DFT results

When a sheet of PbSnO2 in P21/m (2 layers) is calculated with rev-vdW-DF2, the calculated minimum direct band gap is 2.054 eV.

When an atomically thin sheet of β-ZrNCl (thickness of 2 layers) is calculated with vdW-DF-cx, the calculated minimum direct band gap is 2.120 eV. When bulk ZrNCl (R-3m) is measured, the smallest direct gap is 3.4 eV (at an unstated temperature, by optical absorption).

We ran HSE on a (0001) film of Lu2O3 (about 12 Å thick, with S for the outermost O) and found that its calculated minimum direct band gap is 3.489 eV.

When the (101) face of sodium indium telluride (NaInTe₂) in I4/mcm, tetragonal (10.8 Å thick) is calculated with PBE0@PBE, the calculated minimum direct band gap is 2.474 eV.

When the (010) face of baddeleyite-type TaNO (7.6 Å thick) is calculated with GGA-PBE, the calculated minimum direct band gap is 0.689 eV. Experiment gives bulk TaNO (P21/c) a smallest direct gap of 2.67 eV (powder, optical).

We ran HSE on rutile-type ZrO₂ and found that its calculated minimum direct band gap is 5.321 eV. Experiment gives ZrO2 (monoclinic, P21/c) a smallest direct gap of 5.3 eV (electron energy loss spectroscopy).

We ran LAK on MgSiN₂ in P3m1, trigonal and found that its calculated minimum direct band gap is 2.244 eV. Experiment gives MgSiN2 (Pna21) a smallest direct gap of 6.35 eV (film, optical transmittance).

We ran HSE06@PBE on the (101̄1) face of hexagonal La₂O₃ (11.8 Å thick) and found that its calculated minimum direct band gap is 2.299 eV. Experiment gives La2O3 (C-form, Ia-3) an optical gap of 5.6 eV (film, onset of strong absorption, UV absorption edge).

We ran HSE06@PBE on the (010) face of AlBN₂ in Pmc2₁, orthorhombic (10.0 Å thick) and found that its calculated minimum direct band gap is 3.362 eV.

When the (010) surface of In3AlGaN2As3 in Cm (3.9 Å film) is calculated with GGA-PBE, the calculated minimum direct band gap is 1.986 eV.

When an atomically thin sheet of tantalum vanadium oxide (TaVO₅) in P2₁/m, monoclinic (number of layers: 1) is calculated with GGA-PBE, the calculated minimum direct band gap is 2.160 eV.

We ran LDA (VWN) on an atomically thin sheet of 3R-MoS₂ (thickness of 4 layers) and found that its calculated minimum direct band gap is 1.529 eV.